## Mg6N2PSb [P4/mmm, #123], under uniaxial strain of -2.4% in the [110] direction
DFT (PBEsol) results
lattice constant a: 4.201 Å
lattice constant c: 8.551 Å
density: 3.595 g/cm³
mean distance to the nearest neighbour: 2.270 Å
shortest distance from Sb to its first shell of neighbours: 2.930 Å
longest distance from Sb to its first shell of neighbours: 3.067 Å

## Li2NbBiO6 [R-3, #148], under uniaxial strain of -1.5% in the [0001] direction
DFT (PBE) results
electron effective mass: 0.66 m_e

## SiSn [R-3m, #166]
GFN1-xTB (tight binding) results
volume: 26.5 Å³/atom

## trigonal Te [P3121], -1.5% biaxial strain in the (11-20) plane
DFT-LDA results
volume: 31.6 Å³/atom
experimental value: unstrained Te (P3221): volume 33.77 Å³/atom (diffraction)

## Ni2Cu3Al2 [R3m, #160], (0001)-plane biaxial strain: -2%
DFT (PBEsol) results
computed band gap: 0.00 eV

## Li6Hf2O7 [C2/c, #15]
revPBE results
computed smallest direct gap: 4.621 eV

## zinc-blende GeC [F-43m]
DFT (PBEsol) results
computed band gap: 1.53 eV

## Ta3MoO8 [Immm, #71], 20 GPa
DFT (r2SCAN) results
magnetic moment: 0.19 μB/atom